MgCuAs (I41md) | DFT (PBEsol) | density of states within about 0.2 eV of the Fermi energy 0.300 states/eV per atom
Br₂I₂Li₂Zn (P1), under uniaxial strain of +2% in the [010] direction | DFT (r2SCAN) | hole eff. mass (directional harmonic avg.) 1.218 mₑ | energy difference ΔE with respect to the unstrained lattice 0.417 meV per atom | uniaxial stress σ (positive in tension) 0.221 GPa
tetragonal scheelite BiO₄V, (001) in-plane biaxial strain of +1.6%, no out-of-plane cell relaxation | DFT (PBEsol) | hole eff. mass (directional harmonic avg.) 1.172 mₑ | energy difference ΔE with respect to the unstrained lattice 6.378 meV per atom | ⟨σ_∥⟩ (tension positive) 4.877 GPa
PdPt5 (C2/m), -1.5% uniaxial strain along [010] | CHGNet 0.3.0 (machine-learned potential) | V/N 16 Å3/atom
ordered ZnSe₀.₈Te₀.₂ (R3m) | SevenNet-0 (machine-learned potential) | c44 16.32 GPa | ν (Hill average) 0.342 | polycrystalline longitudinal sound velocity 3.922 km s⁻¹ | v_t (polycrystal) 1.921 km s⁻¹ | Debye temperature from elastic wave velocities 220.5 K
Ag₂AlTi (Fm3̄m) | AM05 | formation energy per atom -0.1 eV atom⁻¹
Cs2CrClBr5 (I4mm), spins alternating (001) planes | hybrid DFT (HSE06) | theoretical band-gap energy 0.0 eV
C₁₁H₈BrN₃O (P1̄), under an applied pressure of 1 GPa | r2SCAN+D3(BJ) | V/N 10 Å3/atom; vs measured: C11H8BrN3O (P-1) at ambient pressure: volume = 10.93 Å³/atom (173 K, diffraction)
CrIr₂Zn (P4/mmm) | LDA (VWN) | density of states within about 0.2 eV of the Fermi energy 0.677 states/eV per atom | average electron speed at the Fermi level 4.902 10⁵ m/s
W3Pt (Pm-3n), on the lattice of Nb3Pt | hybrid DFT (HSE06) | density of states within about 0.2 eV of the Fermi energy 0.698 states/eV per atom
InPSn (I4mm) | hybrid DFT (HSE06) | density of states within about 0.2 eV of the Fermi energy 0.369 states/eV per atom | average electron speed at the Fermi level 11.44 10⁵ m/s
Bi₂Te₃ (P3̄m1), +2% (0001) biaxial strain | HSE06+D3 | out-of-plane strain ε_⊥ for the (0001) orientation -1.743 %